Formula, Symmetry, System, Method, "Theoretical direct gap E_g,dir [eV]", experiment
PbHgTe₂, R3m, -, LDA, 0.842, -
MgScGaO4, R3m, +4.5% uniaxial strain along [0001], optB86b-vdW, 3.031, -
tetragonal HfO₂, -, -, r2SCANh, 6.211, HfO2 (phase not stated): smallest direct gap 5.9 eV
WSSe, R3m, keeping the ReSSe lattice, r2SCAN+D3(BJ), 1.950, "WSSe (alloy, P63/mmc): optical gap 1.77 eV (1 layer, micro-photoluminescence peak)"
Ba₂MgB₆O₁₂, R-3, -, HSE06@PBE, 7.264, -
CuPt-ordered Ga₂PAs, -, -, LDA, 0.566, "GaP0.5As0.5 (alloy, F-43m): smallest direct gap 2.04 eV (polycrystal, 1e+17 carriers per cm³, 300 K, electroreflectance)"
Sr₂GaTaO₆, I4/m, -1% biaxial strain parallel to (001), PBE, 4.110, -
GaPO₄, I-4, -, GLLB-SC, 8.614, GaPO4 (P3121): band gap 7.1 eV
KNaTa₂O₆, P4/mmm, -, RPBE, 2.253, -
GeSi₇, R3m, -2.25% biaxial strain parallel to (0001), GFN1-xTB (tight binding), 0.917, -
rhombohedral CsGeCl₃, -, -0.75% biaxial strain parallel to (0001), GW (G0W0@LDA), 3.632, -
AlN, P6₃/mmc, -, GW (G0W0@PBE), 6.729, "AlN (F-43m): smallest direct gap 5.93 eV (film, spectroscopic ellipsometry)"
WAs₂O₇, P2₁/c, +2.4% biaxial strain parallel to (010), HSE06@PBE, 4.266, -
CdI2-type MgI₂, -, -, GW (G0W0@LDA), 5.276, -
CaTiO₃, Pm-3m, keeping the PbTiO₃ lattice, GW (G0W0@LDA), 3.802, "unstrained CaTiO3 (orthorhombic perovskite, Pnma): smallest direct gap 3.5 eV (Gamma-Gamma, approximate)"
BaPbAl₄Te₈, P422, -, HSE06@PBE, 2.312, -
NaYGe2O6, P4/mmm, at 4 GPa, HSE06@PBE, 3.989, -
Sc3Ga2N5, I4/mmm, +2.4% biaxial strain in the (001) plane, LDA, 0.377, -
cubic perovskite LaAlO₃, -, -2.4% biaxial strain parallel to (111), HSE06@PBE, 5.234, "unstrained LaAlO3 (perovskite, R-3c): band gap 5.6 eV"
Ga₄TeSe₂S, P3m1, -, PBE+D3, 0.413, -
SrCdF₄, R-3m, -, GLLB-SC, 8.182, -
InAlAs2, P3m1, -, GW (G0W0@PBEsol), 1.194, -
InP, -, -, PBE, 0.444, "band gap 1.35 eV (sphalerite, at Γ)"
HfPtS₂Se₂, Pm, -1% strain applied along the [010] axis, HSE06@PBE, 1.258, -